Task: estimate the DFT (r2SCAN) result for the neutral N vacancy (site 2 of 4) in YScN2 [P2/m] (24 atoms per supercell).
Answer: calculated widest gap near the Fermi level 0.466 eV and calculated gap between filled and empty levels 0.000 eV

Task: estimate the hybrid DFT (HSE06) result for GeBi4Se7 [P-3m1].
Answer: calculated widest gap near the Fermi level 0.885 eV and calculated gap between filled and empty levels 0.885 eV

Q: What does hybrid DFT (HSE06) give for the neutral Ca vacancy in Ca6GeO8 [Fm-3m] (30 atoms per supercell)?
A: The calculated widest gap near the Fermi level is 3.025 eV, the calculated gap between filled and empty levels is 0.421 eV, the net spin moment of the cell is 2 μB and the largest spin moment on one atom is 0.605 μB.

Task: estimate the HSE12s result for P substituting for O (next to 1 Ga and 2 Sc) in ScGaO3 [C2/c] (1 in 24).
Answer: calculated widest gap near the Fermi level 1.792 eV, calculated gap between filled and empty levels 1.792 eV, net spin moment of the cell 1 μB and largest spin moment on one atom 0.405 μB

Q: What does r²SCAN+rVV10 give for a neutral Co vacancy in CsCoC4O4 [I-4] (40-atom cell) (remark: doubtful: the cell isn't fully relaxed)?
A: The calculated widest gap near the Fermi level is 2.815 eV and the calculated gap between filled and empty levels is 0.609 eV.

Task: estimate the r²SCAN0+SOC result for the neutral Se vacancy (site 5 of 6) in Cd7ZnS2Se6 [Pm] (32 atoms per supercell).
Answer: calculated widest gap near the Fermi level 2.380 eV and calculated gap between filled and empty levels 2.380 eV

Q: What does hybrid DFT (HSE06) give for a Be-for-Ge substitution in GeBi2Te4 [R-3m] (1 out of 4)?
A: The calculated widest gap near the Fermi level is 1.106 eV and the calculated gap between filled and empty levels is 1.106 eV.
Measurements on undoped GeBi2Te4 (trigonal, R-3m) find a band gap of 0.19 eV.

Task: estimate the AM05 result for a S-for-O substitution (site 4 of 6) in Al4GeSiO10 [Amm2] (1 out of 30).
Answer: calculated widest gap near the Fermi level 2.927 eV and calculated gap between filled and empty levels 2.927 eV

Task: estimate the r²SCAN0 result for MgZn7S4Se4 [P3m1].
Answer: calculated widest gap near the Fermi level 3.738 eV and calculated gap between filled and empty levels 3.738 eV

Q: What does hybrid DFT (HSE06) give for In7AlP6As2 [R3m]?
A: The calculated widest gap near the Fermi level is 1.007 eV and the calculated gap between filled and empty levels is 1.007 eV.

Task: estimate the DFT (LDA) result for a Pb-for-Sn substitution (site 3 of 5) in Sn7GeO8 [P4mm] (1 out of 14).
Answer: calculated widest gap near the Fermi level 0.238 eV and calculated gap between filled and empty levels 0.238 eV

Task: estimate the HSE06+D3(BJ) result for Al2B4N5P [P1].
Answer: calculated widest gap near the Fermi level 2.685 eV and calculated gap between filled and empty levels 2.685 eV

Task: estimate the GW (G0W0@r²SCAN) result for SrBi2O6 [P-31m].
Answer: calculated widest gap near the Fermi level 3.144 eV and calculated gap between filled and empty levels 3.144 eV
In experiments on it, the optical gap is 1.93 eV (diffuse reflectance).

Task: estimate the hybrid DFT (HSE06) result for Rb3LuP2O8 [P-3m1].
Answer: calculated widest gap near the Fermi level 6.553 eV and calculated gap between filled and empty levels 6.553 eV

Q: What does DSH give for AlICl6 [P2_1]?
A: The calculated widest gap near the Fermi level is 4.908 eV and the calculated gap between filled and empty levels is 4.908 eV.

Q: What does AM05 give for an In-for-Pb substitution in Cs2PbTe2 [C2/c] (1 out of 6)?
A: The calculated widest gap near the Fermi level is 0.748 eV and the calculated gap between filled and empty levels is 0.122 eV.

Q: What does DFT (LDA) give for Na2ThAs2 [P-3m1]?
A: The calculated widest gap near the Fermi level is 1.212 eV and the calculated gap between filled and empty levels is 1.212 eV.

Task: estimate the DD-RSH-CAM+SOC result for Ti5Pt5Ge2Si3 [Imm2].
Answer: calculated widest gap near the Fermi level 1.417 eV and calculated gap between filled and empty levels 1.417 eV

Task: estimate the PBE0 result for a Si-for-Sn substitution in CdSnPSb [P1] (1 out of 10).
Answer: calculated widest gap near the Fermi level 1.489 eV and calculated gap between filled and empty levels 1.489 eV

Q: What does DD-RSH-CAM give for the neutral Sr vacancy in SrSnF6 [R-3] (32 atoms per supercell)?
A: The calculated widest gap near the Fermi level is 8.073 eV, the net spin moment of the cell is 2 μB and the largest spin moment on one atom is 0.355 μB.

Q: What does DFT (LDA) give for K2MnSe2 [Ibam] (remark: not the ground state)?
A: The calculated widest gap near the Fermi level is 0.778 eV and the calculated gap between filled and empty levels is 0.778 eV.

Q: What does HISS give for a Zr-for-Ca substitution (10-fold site) in Ca3SiO [Imma] (1 out of 18) (remark: doubtful: the moment doesn't fit the electron count, so bands are partly filled on this k-mesh)?
A: The calculated widest gap near the Fermi level is 0.399 eV, the calculated gap between filled and empty levels is 0.000 eV, the net spin moment of the cell is 1.25 μB and the largest spin moment on one atom is 0.532 μB.
Experimentally, undoped Ca3SiO (Imma) has a band gap of 0.87 eV (powder, diffuse reflectance).

Q: What does DFT (r2SCAN) give for a Se-for-S substitution (site 2 of 2) in Sc3InS6 [R3] (1 out of 24)?
A: The calculated widest gap near the Fermi level is 1.728 eV and the calculated gap between filled and empty levels is 1.728 eV.

Q: What does HISS give for the neutral Br vacancy (4-fold site) in Li2FeBr4 [Cmmm] (28 atoms per supercell) (remark: doubtful)?
A: The calculated widest gap near the Fermi level is 2.993 eV.